DFT results

sinoite (Si2N2O), Al-for-Si substitution (Al(Si)), 1 out of 12; MS2 (remark: doubtful: it includes the strain energy of another functional's geometry); ΔE_sub 1.73 eV
Na5Cl3Br2 (C2/m), (100) surface, 13.6 Å film; BLYP; IP 5.91 eV
Ag1 Au1, slab cut parallel to the (11-20) plane, thickness ≈ 7 Å, Cu substituted for the outermost Ag; DFT (PBEsol); calculated band gap 0.00 eV
Nb1 Si2, slab cut parallel to the (0001) plane, slab thickness of about 9 Å; DFT (PBEsol); density of states N(E) averaged over approximately E_F ± 0.2 eV 0.774 states/eV per atom
ordered Sn0.5Ge0.5Bi2Se4, Pb-for-Bi substitution (Pb(Bi)) (site 3 of 4) in a sheet, dopant: Pb, 25%; revTPSS (remark: doubtful); work function Φ 5.46 eV
Cu (Fm-3m), (111) surface, 6.3 Å film; rSCAN; work function Φ 4.87 eV; vs measured: work function 4.86 eV (single crystal, (111) face, photoelectric)
α-LiAlO2 (R-3m, rhombohedral), N-for-O substitution (N(O)), biaxially strained by -0.75% in the (0001) plane ({111} in cubic notation), substituted fraction 1/14; DFT (PBEsol); total spin moment m_s of the cell 1 μB; largest single-site spin moment (m_max) 0.466 μB
ordered InSb0.25P0.75 (P-43m, cubic), neutral In vacancy (V(In)), 32-atom host supercell; r2SCAN meta-GGA (remark: doubtful: the moment doesn't fit the electron count, so bands are partly filled on this k-mesh); total spin moment m_s of the cell 0.607 μB; largest single-site spin moment (m_max) 0.049 μB
Pd1 Sb1 Te1 (P2_13, cubic); r2SCAN meta-GGA; density of states N(E) averaged over approximately E_F ± 0.4 eV 0.430 states/eV per atom
Mo1 N1 Ta1 (P4/nmm, tetragonal); optB88-vdW; density of states N(E) averaged over approximately E_F ± 0.2 eV 0.276 states/eV per atom
ordered Hf0.5Ti2.5CrN4 (I4/mmm, tetragonal); PET-OMat-S (machine-learned potential) (remark: not the ground state); shear modulus (VRH average) 135.0 GPa; VRH-averaged elastic modulus E 342.0 GPa; highest Γ-point phonon frequency of the simulation cell 636.5 cm-1; Ti3CrN4–Hf3CrN4 mixing energy (P4/mmm endmembers as reference) 10.17 meV/atom; Poisson's ratio (Voigt–Reuss–Hill average) 0.267; polycrystalline longitudinal sound velocity 7.939 km s⁻¹
ordered AlAs0.5P0.25Sb0.25 (Pm, monoclinic); DFT-LDA; calculated largest gap near E_F 0.669 eV; calculated HOMO-LUMO gap 0.669 eV
tetragonal WSi2 (I4/mmm), (101) surface, 9.0 Å film; DFT (PBE); mean distance to the closest neighbouring atom 2.566 Å; height difference between the highest and lowest nuclei in the film 7.764 Å; minimum distance between any two atoms 2.547 Å
ordered Hf0.5Zr0.5SiO4 (I-4m2, tetragonal), Bi-for-Hf substitution (Bi(Hf)), 1 out of 4; SevenNet-0 (machine-learned potential); ΔE_sub 8.27 eV
Li1 Ni1 O1 S1 (P3m1, trigonal), (11-20)-oriented surface, 6.0 Å thin film; r2SCAN+rVV10 (remark: doubtful: the gap is so narrow that the bands may be crossed or inverted); calculated minimum direct band gap 0.218 eV
Al1 La1 O3 (Imma, orthorhombic), neutral H interstitial defect (H(i)), 40-atom host supercell; DFT (PBE); maximum atomic displacement in the host lattice 0.402 Å
ordered Ba0.75Sr0.25MoO4 (P1, triclinic), neutral O vacancy (V(O)) (site 16 of 16), 24-atom host supercell; DFT (PBEsol); calculated largest gap near E_F 2.673 eV; calculated HOMO-LUMO gap 1.248 eV
Hf2ZrNb2S10, sheet; DFT (PBEsol); density of states N(E) averaged over approximately E_F ± 0.4 eV 0.307 states/eV per atom
CrB-type ZrNi, (110)-oriented surface, 9.3 Å thin film; DFT (PBE) (remark: doubtful: it includes the strain energy of another functional's geometry); surface energy γ 1.90 J m⁻²
chalcopyrite CuGaSe2 (I-42d), In substituting for Ga, 1 in 8; PBE+D3(BJ) (remark: doubtful: it includes the strain energy of another functional's geometry); ΔE_sub 0.30 eV
Fe1 Ni1 Te2 (P-3m1, trigonal), (11-20)-oriented surface, 5.8 Å thin film; DFT (PBE) (remark: doubtful); work function Φ 4.43 eV
GdInN2 (R-3m), neutral Gd-on-In antisite, 28-atom cell; DFT (PBE); mean outward NN displacement Δr around the defect 0.018 Å; maximum atomic displacement in the host lattice 0.057 Å
tolbachite (CuCl2) (C2/m); r2SCAN+D3(BJ); largest single-site spin moment (m_max) 0.563 μB; vs measured: ordered moment 0.5 μB (monoclinic layered, for Cu, 2 K, neutron powder diffraction)
Ge1 Si5 (Cm, monoclinic); HSE06@PBE; calculated largest gap near E_F 0.909 eV; calculated HOMO-LUMO gap 0.909 eV